First-principles data

* trigonal Ge$_{4}$Te$_{5}$ (P$\bar{3}$m1): r²SCAN+rVV10 heat of formation -0.04 eV per atom
* cubic TaVTc$_{2}$ (331) (Fm$\bar{3}$m): r²SCAN surface energy σ 3.35 J m-2
* SrCu3Ge4O12 (Im-3): r²SCAN+U computed band gap 2.55 eV
* cubic MgAgP (F$\bar{4}$3m), carriers: electrons: HSE06 with spin-orbit coupling where it matters, at 300 K conduction-band DOS effective mass from HSE06 0.08 mₑ
* orthorhombic hafnium dioxide (Pmn2$_{1}$): HSE computed smallest direct band-gap energy E$_{g}$,dir 5.80 eV, computed SOC-corrected band gap 5.44 eV [measured: HfO2 (monoclinic, P21/c): smallest direct gap = 5.61 eV (powder, 300 K, diffuse reflectance); HfO2 (phase not stated): band gap = 5.5 eV (bulk)]
* Mg7SiN6 (Ibam), (011) surface: r²SCAN surface energy σ 1.64 J m-2
* trigonal Li$_{2}$Ta$_{2}$TeSe$_{3}$ (P3m1): HSE computed smallest direct band-gap energy E$_{g}$,dir 1.27 eV
* Sc$_2$NaPS$_2$ (01$\bar{1}$1) surface (P$\bar{3}$m1): r²SCAN+rVV10 surface energy σ 0.92 J m-2